* beta-silver iodide: GFN1-xTB (tight binding) volume 36.0 Å³/atom [measured: volume 34.03 Å³/atom (diffraction)]
* α-lithium aluminate [R-3m]: PBEsol volume 8.0 Å³/atom [measured: LiAlO2 (P41212): volume 10.43 Å³/atom (345 K, diffraction)]